Simulation summary

LaAl6 (space group #221) was studied in WC, where its E_form equals 0.58 eV atom⁻¹. RuPd2Co3Si3 (space group Amm2) was studied in DFT (PBEsol), where its electronic DOS in a window of about ±0.2 eV centered on the Fermi energy equals 0.878 states/eV per atom, its degree of spin polarisation around E_F equals -30.20 % and its largest atomic spin magnetic moment equals 0.789 μB. Within RPBE, Ag2AuSn (space group P3m1) (+1.5% biaxial strain in the (0001) plane) is found to have a cell volume per atom of 21.2 Å³/atom. Zr2VSnSe8 (space group #164) was studied in DFT (LDA), where its electronic DOS in a window of about ±0.4 eV centered on the Fermi energy equals 0.457 states/eV per atom, its largest atomic spin magnetic moment equals 0.000 μB and its degree of spin polarisation around E_F equals 47.27 %. Within hybrid DFT (HSE06), monoclinic hafnia is found to have a theoretical lowest direct bandgap of 5.766 eV. As measured, it has a smallest direct gap of 5.61 eV (monoclinic, powder, 300 K, diffuse reflectance). HfTi3AlN3 (space group #187) (-1% uniaxial strain along [11-20]) was studied in PET-OMat-S (machine-learned potential), where its energy difference ΔE with respect to the unstrained lattice equals 1.126 meV/atom and its uniaxial stress (tension positive) equals -3.037 GPa. Within r2SCAN+D3(BJ), TaMo3S7Te (space group Cm) (-1% biaxial strain in the (100) plane) is found to have a first-shell S bond distance (max.) of 2.448 angstrom and a relative change in the (100) interplanar spacing of 0.373 %. Tl2MnI6O18 (space group #148) was studied in PBE+U, where its largest atomic spin magnetic moment equals 3.150 μB. B3InP4 (space group #115) was studied in DFT (PBEsol), where its theoretical band gap equals 0.00 eV. Within SevenNet-0+D3(BJ) (machine-learned potential), ScPb2TaO6 (space group Amm2) (+4.5% biaxial strain in the (100) plane) is found to have a cell volume per atom of 14.7 Å³/atom. Within DFT (r2SCAN), MgHf (space group #166) is found to have a softest optical mode frequency at q = 0 (negative if unstable) of 112.4 cm⁻¹. LiPdIn2 (space group Fm-3m) was studied in PET-OMat-S (machine-learned potential), where its cell volume per atom equals 18.1 Å³/atom.